formula & symmetry & case & functional & remark & highest Γ-point phonon frequency [cm^-1] & experiment \\
\hline
Sn$_{2}$Si$_{3}$Ge$_{3}$ & Pm & [001] axis strained uniaxially by +2% & DFT-PBEsol & without LO-TO splitting & 378 & - \\
GeSi4C5 & P3m1 & - & DFT-r2SCAN & without LO-TO splitting & 932 & - \\
ZnPb$_{2}$SSe$_{2}$ & P$\bar{3}$m1 & - & DFT-PBEsol & without LO-TO splitting & 218 & - \\
Bi$_{2}$Mn$_{2}$Ba & I4/mmm & under 1.5 GPa pressure & MACE-MPA-0 (machine-learned potential) & without LO-TO splitting & 165 & - \\
Cu2ZnBr4 & I-42m & - & r2SCAN+D3(BJ) & without LO-TO splitting & 211 & - \\
HfTlKF$_{6}$ & P312 & - & DFT-PBEsol & without LO-TO splitting & 563 & - \\
hcp Al & P6$_{3}$/mmc & [0001] axis strained uniaxially by -0.8% & HISS & without LO-TO splitting & 325 & - \\
ZnSrO$_{2}$ & P4/mmm & - & SevenNet-l3i5 (machine-learned potential) & without LO-TO splitting & 456 & - \\
Ta$_{2}$YLaO$_{8}$ & P2 & +1.2% equibiaxial strain in (001) & DFT-PBEsol & without LO-TO splitting & 779 & - \\
InAgPdCo & Pmmm & - & HISS & without LO-TO splitting & 192 & - \\
GaLaCO & R$\bar{3}$m & - & DFT-r2SCAN & without LO-TO splitting & 653 & - \\
Cd$_{2}$Sr$_{2}$SiGe & P4mm & - & DFT-HSE06 & without LO-TO splitting & 225 & - \\
MoW$_{2}$Ta$_{2}$ & C2/m & - & DFT-PBEsol & without LO-TO splitting & 231 & - \\
Pt$_{2}$ZrS$_{2}$Te$_{4}$ & P3m1 & under biaxial strain of +2.25% in the (0001) plane, other dimensions fixed & r2SCAN+rVV10 & without LO-TO splitting & 286 & - \\
YLaO$_{3}$ & P$\bar{6}$m2 & - & DFT-r2SCAN & without LO-TO splitting & 614 & - \\
Ga$_{2}$PN & P4/mmm & -2.4% equibiaxial strain in (001) & DFT-r2SCAN & without LO-TO splitting & 393 & - \\
Au$_{2}$MgF$_{8}$ & C2/m & - & optB88-vdW & without LO-TO splitting & 572 & - \\
MgZnSn & P63/mmc & - & DFT-PBEsol & without LO-TO splitting & 280 & - \\
Ga$_{3}$AlN$_{4}$ & I$\bar{4}$2m & - & r2SCAN+D3(BJ) & without LO-TO splitting & 722 & - \\
Al$_{2}$InMg$_{9}$ & P4/mmm & - & SevenNet-0 (machine-learned potential) & without LO-TO splitting & 224 & - \\
SnCd$_{2}$GeN$_{4}$ & I$\bar{4}$ & using the Zn$_{2}$SnGeN$_{4}$ cell parameters & DFT-PBEsol & without LO-TO splitting & 852 & - \\
Ga$_{2}$CdS$_{4}$ & P$\bar{4}$2m & - & DFT-PBEsol & without LO-TO splitting & 344 & Ga2CdS4 (I-4): highest zone-centre phonon = 367 cm⁻¹ (infrared reflectivity) \\
CoGeSi & F$\bar{4}$3m & - & MACE-MPA-0 (machine-learned potential) & without LO-TO splitting & 285 & - \\
Ca2ZnO3 & Immm & - & rigid-ion Morse (force field) & without LO-TO splitting & 761 & - \\